Calculations on RhPtO4 (No. 65) with DFT-PBE yield a DOS within ~0.2 eV of E_F of 0.636 states/eV per atom.

With r²SCAN+rVV10, we obtain for a (11-20) slab of ordered InAs0.5P0.5 (No. 156) (8.4-Å-thick slab) a calculated E_g of 1.59 eV.

With DFT-HSE06, we obtain for NaNbO3 (R3c) a calculated E_g of 4.02 eV. In the lab, NaNbO3 (Pbcm) shows a band gap of 3.4 eV (photoconductivity).

With WC, we obtain for a (010) slab of MnCoP (No. 62) (6.9-Å-thick slab) a calculated E_g of 0.00 eV.

Calculations on a sheet of WSSe (No. 164) (2-layer slab) with PBE+D3(BJ) yield an IP of 4.47 eV.

With PBE+D3(BJ), we obtain for a sheet of ZrSSe (No. 156) (5-layer slab) an orientationally averaged effective hole mass (harmonic average) of 0.219 mₑ.

Calculations on a neutral Se-on-S antisite in Y2SSe2 (P-6m2) (under -1% of biaxial strain in the (0001) plane (on the ordered crystal's own axes), 35-atom cell, from the pure elements) with DFT-PBE (remark: doubtful: it includes the strain energy of another functional's geometry) yield an E_f of 1.01 eV.

Calculations on defect chalcopyrite CdAl2Te4 with DFT (LDA) yield an atomic volume of 31.0 A^3/atom.

With DFT-r2SCAN, we obtain for a boron-on-silicon substitution in ordered Sn0.25Ge0.625Si0.125 (No. 156) (substituted fraction x = 1/4) a calculated energy gap between occupied and unoccupied states of 0.000 eV.

Calculations on ordered AgBr0.5I0.5 (No. 160) with HSE06@PBE yield a calculated E_g of 2.11 eV.

Calculations on a tin-on-aluminum substitution (site 2 of 2) in InGaAl2O6 (No. 146) (substituted fraction x = 1/8) with vdW-DF-C09 (remark: doubtful: it includes the strain energy of another functional's geometry) yield a ΔE_sub of 5.42 eV.

Calculations on FeCu (P4/mmm) with DFT-PBE yield an atomic volume of 12.1 A^3/atom.

Calculations on a sheet of La2TeI2 (R-3m) (2 layers) with PBE+D3(BJ) yield a DOS within ~0.2 eV of E_F of 0.496 states/eV per atom.

Calculations on V2NbB2C (No. 164) with DFT-PBE yield a density of 6.112 g/cm3, an average distance from each atom to its closest neighbor of 2.156 Å, a lattice parameter a of 3.082 Å, a c lattice constant of 7.546 Å, a mean interatomic distance between carbon and its 6 nearest neighbouring atoms of 2.111 Å and a mean interatomic distance between boron and its 6 nearest neighbouring atoms of 2.216 Å.

With WC, we obtain for a (010) slab of Mg2Hg2ZnTe5 (No. 8) (4.5-Å-thick slab) an electron affinity of 3.33 eV.

With PBE+D3, we obtain for a neutral In vacancy in 2H-CuInO2 (P63/mmc) (32-atom cell, from the pure elements) (remark: doubtful: it includes the strain energy of another functional's geometry) an E_f of 5.58 eV.

Calculations on a neutral oxygen monovacancy (site 6 of 6) in Mg2Ga3AlO8 (No. 8) (28-site supercell) with DFT-PBE yield an average outward displacement of the defect's nearest neighbors of -0.039 Å and a maximum change in position of a host atom of 0.343 Å.

With HSE06@PBE, we obtain for a (010) slab of AlAsN2O (No. 9) (5.8-Å-thick slab) a calculated smallest direct gap of 3.232 eV.

Calculations on neutral antisite molybdenum on the titanium sublattice in TiMoS4 (No. 187) (24-site supercell) with rev-vdW-DF2 yield an average outward displacement of the defect's nearest neighbors of -0.011 Å and a maximum change in position of a host atom of 0.019 Å.

With TPSS, we obtain for a zinc-on-magnesium substitution in LiMgPtSn (No. 216) (substituted fraction x = 1/8) (remark: doubtful: it includes the strain energy of another functional's geometry) a ΔE_sub of 0.60 eV.

Calculations on KSbO2 (No. 15) with DFT-PBEsol yield a minimum nearest-neighbour distance of 1.989 Å.

With DFT-PBE, we obtain for Ru3Rh (Cmcm) a DOS within ~0.2 eV of E_F of 1.058 states/eV per atom.

With DFT-PBEsol, we obtain for a hafnium-on-niobium substitution in NbSi2 (No. 151) (substituted fraction x = 1/9) a lattice parameter a of 4.779 Å, a c lattice constant of 6.596 Å, an average distance from the impurity site to the 10 nearest atoms of 2.728 Å and a relative change in volume per atom of 1.016 %.

With PET-OMat-S (machine-learned potential), we obtain for 3C-SiC (F-43m) a Hill-averaged shear modulus G_H of 185.5 GPa, a Hill Young's modulus E_H of 430.3 GPa, a stiffness matrix element C11 of 384.2 GPa, a stiffness matrix element C12 of 124.1 GPa, a stiffness matrix element C44 of 235.3 GPa and a ν_H of 0.160. Experiment gives SiC (F-43m) a shear modulus of 192 GPa (zinc blende (3C, beta), quoted earlier experiment), a Young's modulus of 448 GPa, a C11 of 390 GPa (cubic), a C12 of 142 GPa (β, single crystal, 298 K), a C44 of 256 GPa (zinc blende (3C, beta), quoted earlier experiment) and a Poisson's ratio of 0.17 (β).

With DFT-HSE06, we obtain for a sheet of ScSbSe2Te (remark: doubtful) an IP of 4.96 eV.

Calculations on a (001) slab of C54-TiSi2 (8.5-Å-thick slab) with DFT (LDA) yield a DOS within ~0.2 eV of E_F of 0.735 states/eV per atom.

With PW91, we obtain for ScAlBr2Cl4 (P-1) an orientationally averaged effective hole mass (harmonic average) of 1.104 mₑ.

With DFT-r2SCAN, we obtain for Tl6SiGeF14 (No. 65) a density of 7.183 g/cm3, an average distance from each atom to its closest neighbor of 2.144 Å, a lattice parameter a of 11.16 Å, a b-axis lattice constant of 11.17 Å, a c lattice constant of 5.908 Å and a mean interatomic distance between germanium and its 6 nearest neighbouring atoms of 1.809 Å.

With DFT-PBE, we obtain for a (110) slab of NiFe (No. 123) (6.9-Å-thick slab) (remark: doubtful: it includes the strain energy of another functional's geometry) a γ_surf of 2.45 J m⁻².

With DFT-r2SCAN, we obtain for Sc3AlInN5 (Cm) (remark: doubtful: it includes the strain energy of another functional's geometry) a ΔE_f of -1.49 eV atom⁻¹.

With DFT-r2SCAN, we obtain for the (11-20) surface of ThAl2 (P6/mmm) (8.8 Å film) a γ_surf of 1.55 J m⁻².

With DFT-PBE, we obtain for VPd3Ni2Si3 (No. 38) a total magnetic moment per atom of 0.14 Bohr magnetons per atom.